Crystal  Symmetry  System  Method  Remark  Result  measured
As4 Cd5 Na2 P2 Zn3  Fmm2  -  SevenNet-0 (machine-learned potential)  -  average volume per atom 23.4 Å³/atom  -
C1 La1 Os2 Zn2  P4/mmm  -  HSE06  -  lowest zone-center optical phonon frequency (negative if imaginary) 99.75 1/cm  -
Li3Hg2In3Se8  P-4  -  PBEsol  -  θ_D^el 174.0 K  -
MgAuBi  P63/mmc  -  HSE06  -  average volume per atom 23.0 Å³/atom  -
Co1 Pd6 Pt1 Si8  Pm  -  AM05  -  electronic density of states near the Fermi level (within about 0.4 eV) 0.266 states/eV per atom  -
In2GaAl2BAs6  P1  P1 order with 60% unlike pairs  HSE06  -  computed energy band gap 0.78 eV  -
Al3 Fe2 Pt1  P4/mmm  +1% uniaxial strain along [100]  r2SCAN  -  electronic density of states near the Fermi level (within about 0.2 eV) 0.594 states/eV per atom; spin polarization around the Fermi energy -50.09 %; maximum atom-resolved spin moment 0.289 Bohr magnetons  -
Cu7 Ti1  P-6m2  -  SevenNet-l3i5 (machine-learned potential)  -  average volume per atom 12.4 Å³/atom  -
Co2 Ni6 Pd1  C2/m  -  MS-B86bl  -  net magnetic moment μ 0.91 μ_B/atom  -
Ga2 S1 Sb2 Se5  P-3m1  +1% uniaxial strain along [11-20]  HSE06+D3(BJ)  -  computed energy band gap 0.00 eV  -
γ-molybdenum monocarbide  -  -1% uniaxial strain along [1-100]  LDA  -  average volume per atom 9.9 Å³/atom  -
C₇H₆ClN₃O₄S₂  P1  -  rVV10  doubtful: the cell isn't fully relaxed  G_H 9.19 GPa; VRH-averaged elastic modulus E 23.82 GPa; VRH Poisson's ratio 0.297  -
Br6 Rb1 V1  F-43m  -  rSCAN  -  E_form -1.19 eV per atom  -
orthorhombic barium disilicide  -  -  r2SCAN  -  average volume per atom 29.5 Å³/atom  volume = 29.03 Å³/atom (diffraction)
SrLaZn2Si2  C2/c  -  PBEsol  -  E_form -0.54 eV per atom  -
vanadium ditelluride  P6₃mc  at 2 GPa  SOGGA11  doubtful  maximum atom-resolved spin moment 0.000 Bohr magnetons  -